PBEsol+DMFT predicts that HfTaMnAu9 in I4/mmm has a largest paramagnetic-state d-shell local moment at long times of 3.862 μB and a largest instantaneous d-shell magnetic moment of 3.917 μB. EAM (force field) gives Cu1 Mo6 Pt1 in Pm3̄ a mean atomic volume of 16 Å^3/atom. PET-OMAD-S (machine-learned potential) gives HfTi3W4As8 in Cm an isotropic aggregate VS of 2.844 km/s and a θD from elastic constants of 368.6 K. r²SCAN gives AgZn2AlSe4 in Fmm2 a reciprocal of the direction-averaged inverse hole effective mass of 0.401 mₑ. GGA-PBEsol predicts that substitutional barium on the strontium site in Cu4 Sn2 Sr1 in I4/mcm (1 of 4 replaced) has an electronic density of states near the Fermi level (within about 0.4 eV) of 0.313 states/eV per atom. HSE06 predicts that a neutral vacant zirconium site in ordered Hf₀.₅Zr₀.₅N in Pmmn (supercell of 32 atoms) has an electronic density of states near the Fermi level (within about 0.4 eV) of 0.216 states/eV per atom. PET-MAD-S 1.6+D3(BJ) (machine-learned potential) gives Bi4 Sb2 Se9 in C2/m a heat of formation of -0.4 eV per atom. GGA-PBEsol predicts that a neutral vacant gallium site (5-fold site) in Ga3 La2 Ni1 Pt4 in P4̄m2 (supercell of 30 atoms) has an electronic density of states near the Fermi level (within about 0.4 eV) of 0.620 states/eV per atom. r²SCAN predicts that the (11-20) surface of Rb2MgFeH6 in P-3m1 (6.0 Å film) has a calculated energy band gap of 1.1 eV. r²SCAN predicts that substitutional titanium on the tin site in ilmenite-type CaSnO₃ (1 of 8 replaced) has a calculated largest spacing between adjacent energy levels near the Fermi level of 3.839 eV and a calculated HOMO-LUMO gap of 3.839 eV. Experiment gives undoped CaSnO3 (R-3) a band gap of 4.4 eV (powder, optical absorption). SOGGA predicts that substitutional gallium on the indium site in In1 Sb2 Sn1 in R3̄m (1 of 7 replaced) has an electronic density of states near the Fermi level (within about 0.4 eV) of 0.523 states/eV per atom. r2SCAN+rVV10+SOC gives substitutional lead on the barium site in Ba1 S3 Te1 in Pnma (1 of 8 replaced) (remark: doubtful: it includes the strain energy of another functional's geometry) a substitution energy E_sub of 4.7 eV. HSE06 predicts that the (11-20) surface of Na2LiCoH6 in P-3m1 (7.5 Å film) has a calculated minimum vertical band gap of 3.733 eV. r²SCAN predicts that a (101)-oriented surface of Ag4 Mg5 Pd1 in P4/mmm (12.7 Å thick film) has a workfunction of 3.7 eV. MS-PBEl gives a neutral Pd-on-Pt antisite (site 2 of 2) in Ba8Pt3Pd2 in C2/m (26-atom cell) an electronic density of states near the Fermi level (within about 0.4 eV) of 0.532 states/eV per atom. r²SCAN gives substitutional tin on the niobium site (next to 7 Mo and 1 Nb) in Mo7 Nb9 in Pm3̄m (1 of 18 replaced) a substitution energy E_sub of 0.8 eV. optB88-vdW gives a neutral vacant tantalum site (site 2 of 2) in Hf3 S3 Se7 Ta2 in P3m1 (45-atom cell, chemical potentials of the pure elements) (remark: doubtful: it includes the strain energy of another functional's geometry) an E_form of 3.3 eV. GGA-PBEsol predicts that a (110)-oriented surface of Ge1 Te2 in I4̄2d (8.3 Å thick film) has an ionization energy of 4.3 eV. GGA-PBEsol predicts that Sr6AsPSb2 in Pmm2 has a mean atomic volume of 34 Å^3/atom. HSE12s gives the (110) surface of Sc2HfGa in P4/mmm (4.5 Å film) an electronic density of states near the Fermi level (within about 0.2 eV) of 0.792 states/eV per atom. r²SCAN gives Cu2TiF6 in P-31m a median energy of optical transitions of 1.222 eV. AM05 predicts that substitutional gold on the silicon site in Co2 Hf1 Si2 in I4/mmm (1 of 10 replaced) (remark: doubtful: it includes the strain energy of another functional's geometry) has a substitution energy E_sub of 2.7 eV. r2SCAN+SOC gives substitutional niobium on the silicon site in CsCl-type RuSi in Pm3̄m (1 of 16 replaced) (remark: doubtful) a substitution energy E_sub of 1.0 eV. GGA-PBEsol gives the (100) surface of InSn3 in I4/mmm (7.0 Å film) a mean nearest-neighbor separation of 3.236 Å, a slab thickness between the outermost nuclei of 4.864 Å and a shortest interatomic distance of 3.197 Å. r2SCAN+D3(BJ) gives Se2 V1 in P6̄m2 an a-axis length of 3.331 Å, a cell length c of 25.35 Å, a density of 5.697 g/cc, a mean nearest-neighbor separation of 2.488 Å and a mean interlayer distance of 6.338 Å. AM05 gives AgMn2AsTe4 in I-42m (remark: not the ground state) a maximum local spin moment of 4.472 μB. HISS predicts that a (112̄0)-oriented surface of Al1 As1 In1 Sb1 in R3m (10.8 Å thick film) has a calculated minimum vertical band gap of 1.683 eV. DD-RSH-CAM gives neutral tellurium on the mercury site in Cs1 Hg1 Rb1 Te1 in F4̄3m (supercell of 32 atoms) a calculated largest spacing between adjacent energy levels near the Fermi level of 1.762 eV, a net spin magnetic moment per cell of 2 μB and a maximum local spin moment of 0.924 μB. HSE06 gives Cs substituting for Fr (next to 3 Cl and 3 H) in Fr3HCl2 in P-3m1 (1 in 12) (remark: doubtful: it includes the strain energy of another functional's geometry) a substitution energy E_sub of -0.2 eV. HSE06 gives substitutional scandium on the zirconium site (11-fold site) in Au1 Bi2 Zr6 in P31m (1 of 18 replaced) an electronic density of states near the Fermi level (within about 0.4 eV) of 0.519 states/eV per atom. GFN1-xTB (tight binding) predicts that a neutral Pd interstitial in Pt4PdS8 in R-3m (26-atom cell) has an electronic density of states near the Fermi level (within about 0.4 eV) of 0.386 states/eV per atom. PBEsol+DMFT gives Ru5 Sc4 W1 in P4/mmm a largest paramagnetic-state d-shell local moment at long times of 0.064 μB and a largest instantaneous d-shell magnetic moment of 1.501 μB.